SrTiO3 (P63/mmc) by revTPSS → mean atomic volume 12.5 A^3/atom [experiment: SrTiO3 (Pm-3m): volume = 11.85 Å³/atom (diffraction)]